TiTaW2 (P4mm) was studied in PBEsol, where its density of states within about 0.2 eV of the Fermi level equals 1.128 states/eV per atom, its mean Fermi velocity equals 4.405 10⁵ m/s, its shear modulus (Hill average) equals 74.76 GPa, its Young's modulus (Hill average) equals 201.4 GPa, its elastic constant C11 equals 339.6 GPa and its elastic constant C12 equals 178.8 GPa. Within PBEsol, Mo2TaWN2 (P4mm) (remark: without LO-TO splitting) is found to have a highest zone-center phonon frequency of 610 cm-1. Experiment gives CdO (Fm-3m) a bulk modulus of 140 GPa. cubic CdO (Fm-3m) was studied in PBEsol, where its bulk modulus equals 146 GPa. Experimentally, InN (P63mc) at ambient pressure has a volume of 15.39 Å³/atom (diffraction). InN (at 10 GPa) was studied in PBEsol, where its volume equals 14 Å³/atom. cubic Ba3PbSe4 (Pm-3m) was studied in PBEsol, where its formation energy equals -1.7 eV/atom. Within PBEsol, TiMo3 (P4/mmm) is found to have a density of states within about 0.2 eV of the Fermi level of 0.764 states/eV per atom, a mean Fermi velocity of 5.685 10⁵ m/s, a shear modulus (Hill average) of 80.33 GPa, a Young's modulus (Hill average) of 216.5 GPa, an elastic constant C11 of 334.9 GPa and an elastic constant C12 of 217.1 GPa. Within PBEsol, LiTiSe2 (P-3m1) (on the lattice of LiTiS2) (remark: doubtful) is found to have a phonon-limited resistivity at 300 K of 58 μΩ cm. As measured, NaCl (Fm-3m) has a volume of 22.19 Å³/atom (diffraction). NaCl was studied in PBE, where its volume equals 23 Å³/atom. When HgSe (F-43m) at ambient pressure is measured, the volume is 27.98 Å³/atom (diffraction). Within MACE-MPA-0+D3(BJ) (machine-learned potential), zinc-blende HgSe (at 2 GPa) is found to have a volume of 29 Å³/atom. Within PBE0, rhombohedral Al2PN (R3m) is found to have a theoretical smallest direct gap of 0.870 eV. In3P2As (I-4m2) was studied in mBJ, where its mean electron effective mass equals 0.09 m_e. Experiment gives LiGaO2 (Pna21) a volume of 10.75 Å³/atom (diffraction). α-LiGaO2 was studied in PBE, where its volume equals 9 Å³/atom. Measurements on PbSe (Fm-3m) find a longitudinal speed of sound of 3220 m/s (NaCl type), a transverse speed of sound of 1750 m/s (300 K, ultrasonic pulse-echo) and a Debye temperature of 138 K (200 K, calorimetric). rock-salt PbSe (Fm-3m) was studied in r2SCAN, where its longitudinal speed of sound in a polycrystal equals 3.388 km/s, its transverse speed of sound in a polycrystal equals 1.916 km/s and its elastic Debye temperature equals 205.8 K. trigonal ZrNbN (P3m1) was studied in r2SCAN, where its volume equals 15 Å³/atom. Within rSCAN, cubic HfPtSi (F-43m) (ε_biax = +1.5% in the (111) plane, all other strains zero) is found to have an energy relative to the unstrained cell of 10.26 meV/atom and a mean in-plane stress, positive in tension of 5.741 GPa. trigonal AuAg2Sn (P-3m1) was studied in PBEsol, where its elastic Debye temperature equals 175.4 K. cubic ZrCoP (F-43m) was studied in PBEsol, where its density equals 6.708 g/cm³, its mean distance to the nearest neighbour equals 2.442 Å, its lattice constant a equals 5.639 Å and its mean distance from the P site to its 4 nearest neighbours equals 2.442 Å. When Nb0.4Mo0.6 (alloy, bcc, Im-3m) is measured, the Debye temperature is 429 K (calorimetric). rhombohedral Nb2Mo3 (R-3m) was studied in PET-OMat-S (machine-learned potential), where its elastic constant C44 equals 95.18 GPa, its Poisson's ratio (Hill average) equals 0.343, its longitudinal speed of sound in a polycrystal equals 5.862 km/s, its transverse speed of sound in a polycrystal equals 2.864 km/s and its elastic Debye temperature equals 374.7 K. Within PBEsol, trigonal CaGaSiH (P3m1) (ε_biax = +1.5% in the (0001) plane) is found to have a shear modulus (Hill average) of 42.64 GPa, a Young's modulus (Hill average) of 101.1 GPa, an elastic constant C11 of 147.7 GPa, an elastic constant C12 of 38.71 GPa, an elastic constant C13 of 21.90 GPa and an elastic constant C33 of 64.68 GPa. Within r2SCAN, trigonal IrRhCu2 (P3m1) is found to have a bulk modulus of 230 GPa. When K3Sb (Fm-3m) is measured, the band gap is 1.4 eV (cubic, p-type photocathode). cubic K3Sb was studied in GW (G₀W₀@PBE), where its theoretical smallest direct gap equals 1.412 eV. Experimentally, BeS (F-43m) at ambient pressure has a band gap of 5.5 eV. Within GW (G₀W₀@PBE), zinc-blende BeS (F-43m) (at 3 GPa) is found to have a theoretical band gap of 4.4 eV. As measured, ScB2 (P6/mmm) has a volume of 10.08 Å³/atom (diffraction). AlB2-type ScB2 (P6/mmm) was studied in PBEsol, where its volume equals 10 Å³/atom. In experiments on NaBr (Fm-3m) at ambient pressure, the optical gap is 6.7 eV (lowest absorption peak). Within GW (G₀W₀@PBE), B1 NaBr (at 1.5 GPa) is found to have a theoretical smallest direct gap of 6.771 eV. TiNbGe (P3m1) was studied in r2SCAN (remark: without LO-TO splitting), where its highest zone-center phonon frequency equals 275 cm-1. trigonal Zr2HfCN2 (P-3m1) was studied in SevenNet-0 (machine-learned potential), where its bulk modulus equals 245 GPa. Within PBEsol, MgCu2-type SrPt2 is found to have a phonon-limited resistivity at 300 K of 27 μΩ cm. Within PBEsol, rhombohedral NaInO2 (R-3m) (remark: doubtful) is found to have a hole mass (harmonic mean over directions) of 1.796 m_e. Within r2SCAN, hexagonal Nb3VN4 (P-6m2) is found to have a formation energy of -1.3 eV/atom. Within PBEsol, fluorite-type SrCl2 (Fm-3m) (at 1 GPa) (remark: without LO-TO splitting) is found to have a highest zone-center phonon frequency of 188 cm-1. cubic ordered Al0.25Ga0.75P (P-43m) was studied in PET-OMat-S (machine-learned potential), where its mean lattice thermal conductivity at 300 K equals 49.80 W/(m K) and its mean lattice thermal conductivity at 300 K with a single isotope of each element equals 51.29 W/(m K). trigonal InAuCuSb (P3m1) was studied in PET-OMat-S (machine-learned potential), where its formation energy equals -0.1 eV/atom.